Computed values

When cubic TeN2 [Fd-3m] is calculated with DFT-PBEsol, the volume is 27.9 Å³/atom.

When hexagonal Ni2GaSb [P-6m2] is calculated with PET-OMat-S (machine-learned potential), the volume is 15.9 Å³/atom.

We ran DFT-PBEsol on monoclinic VNi5 [C2/m] ([001] axis strained uniaxially by +1.5%) and found that its volume is 10.7 Å³/atom.

We ran DFT (r2SCAN) on orthorhombic Rb2LiBi [Cmcm] (-2% isotropic strain within the (001) plane) and found that its volume is 40.5 Å³/atom.

When tetragonal cadmium indium telluride (CdIn2Te4) [I4/m] is calculated with hybrid DFT (HSE06), the volume is 36.7 Å³/atom. Experiment gives CdIn2Te4 (I-4) a volume of 34.10 Å³/atom (diffraction).

We ran r2SCAN+rVV10 on rhombohedral Pb5S2Se2Te [R3m] ([0001] axis strained uniaxially by +2%) and found that its volume is 28.9 Å³/atom.

We ran DFT (r2SCAN) on Hf2W3Mn [R-3m] and found that its volume is 17.1 Å³/atom.

We ran DFT (r2SCAN) on PbCdSn2Se4 [Pmmm] and found that its volume is 26.7 Å³/atom.

When tetragonal Cs2O8IBr [I-4m2] is calculated with DFT (r2SCAN), the volume is 21.2 Å³/atom.

When monoclinic Sc4GeSe2P [P2/m] is calculated with MACE-MPA-0 (machine-learned potential), the volume is 20.2 Å³/atom.

We ran PET-OMat-S+D3(BJ) (machine-learned potential) on trigonal Al3As3Si3Se2S [P31m] and found that its volume is 22.8 Å³/atom.

We ran PET-OMat-S (machine-learned potential) on hexagonal V4AuC2P [P-6m2] and found that its volume is 11.9 Å³/atom.

When tetragonal CaCuAl [I4/mmm] is calculated with DFT (LDA), the volume is 20.3 Å³/atom.

We ran BLYP on rhombohedral NaIrS2 [R3m] and found that its volume is 19.4 Å³/atom.

When tetragonal YGaO2S [P4mm] is calculated with DFT (r2SCAN), the volume is 15.5 Å³/atom.

When orthorhombic ScAuTe3 [Cmc2_1] is calculated with rVV10, the volume is 29.0 Å³/atom.